Computed values

C5H4I2OS2 (C2/c, #15) by SevenNet-0+D3(BJ) (machine-learned potential) → lowest optical phonon at the zone centre (negative if imaginary) 26.55 cm⁻¹
TiRh2Al5 (P2/m, #10) by rMS-RPBEl → energy of formation -0.5 eV/atom
CsUTiTe5 (Pmma, #51), +0.8% (001) biaxial strain by PBEsol (remark: doubtful) → energy relative to the unstrained cell 0.813 meV/atom
Ir3Si (I4/mcm), +3% biaxial strain in the (001) plane by r2SCAN → strain normal to the (001) plane -2.692 %
SrCu3InTe4 (Ama2, #40) by revTPSS → calculated smallest direct gap 0.980 eV
InTe2 (Cmcm) by r2SCAN+D3(BJ) (remark: doubtful: it relaxed to a cell whose proportions differ from the given one's by over 8%) → volume 31 Å³/atom
niobium dioxide (NbO2) (Pbca, #61) by r2SCAN → density 6.419 g/cm³, mean distance to the nearest neighbour 2.056 Å, lattice constant a 4.984 Å, lattice constant b 5.287 Å, lattice constant c 9.808 Å, shortest distance from Nb to another atom 2.028 Å; vs lab value: NbO2 (I41/a): density = 5.9 g/cm³ (X-ray)
CdPbHg4Se2Te4 (C2, #5) by PBEsol → hole mass (harmonic mean over directions) 0.504 m_e
chalcopyrite cadmium silicon arsenide (I-42d, #122), under an applied pressure of 1 GPa by LAK → calculated smallest direct gap 1.618 eV; vs lab value: CdSiAs2 (I-42d) at ambient pressure: band gap = 1.6 eV
SrAuO2 (C2/m), -1.5% uniaxial strain along [010] by r2SCAN → energy relative to the unstrained cell 1.879 meV/atom, uniaxial stress, positive in tension -2.358 GPa
K2Li4UO6 (P-3m1, #164) by PBEsol+U+D3(BJ) → volume 13 Å³/atom; vs lab value: volume = 13.64 Å³/atom (diffraction)
CoCu3Al6 (P3m1, #156), -1.5% [1-100] uniaxial strain by r2SCAN → mean transverse strain 0.331 %
Pd3Si4 (R-3m, #166) by PBEsol → density of states within about 0.2 eV of the Fermi level 0.326 states/eV per atom
FeRu2Co2Pt4 (Cm) by PET-OMat-S (machine-learned potential) → energy of formation 0.0 eV/atom
ZnTa2O6 (P42/mnm), +0.5% biaxial strain in the (100) plane by PBEsol → volume 12 Å³/atom; vs lab value: unstrained ZnTa2O6 (Pbcn): volume = 11.32 Å³/atom (diffraction)
Hf3Fe4Sn (R-3m, #166) by MACE-MPA-0 (machine-learned potential) → lowest optical phonon at the zone centre (negative if imaginary) 100.8 cm⁻¹
C16H30Si2 (P-1), at 2 GPa by LDA (remark: doubtful) → mean electron mass 3.56 m_e
La2AsN (Imma) by r2SCAN → volume 24 Å³/atom
rock-salt LaS (Fm-3m) by MACE-MPA-0 (machine-learned potential) → shear modulus (Hill average) 39.33 GPa, Young's modulus (Hill average) 101.6 GPa, elastic constant C11 187.8 GPa, elastic constant C12 28.07 GPa, elastic constant C44 23.44 GPa, Poisson's ratio (Hill average) 0.292
AuScBrI3 (P1, #1) by PET-OMat-S+D3(BJ) (machine-learned potential) (remark: without LO-TO splitting) → top optical phonon 310 cm-1
MgMnCoPt (P-42m, #111), -1% (100) biaxial strain by PBEsol → density of states within about 0.4 eV of the Fermi level 0.808 states/eV per atom, spin polarisation near the Fermi level 20.54 %, largest spin moment on one atom 3.106 μB, energy relative to the unstrained cell 0.997 meV/atom, mean in-plane stress, positive in tension -0.916 GPa
TiV2Co (Immm, #71) by PBEsol → lowest optical phonon at the zone centre (negative if imaginary) 176.8 cm⁻¹
MgMn2Rh3 (P4/mmm, #123) by vdW-DF2 (remark: doubtful: it includes the strain energy of another functional's geometry) → energy of formation -0.4 eV/atom
BaFe2Sb4O14 (C2/c, #15) by HLE17 → largest spin moment on one atom 4.009 μB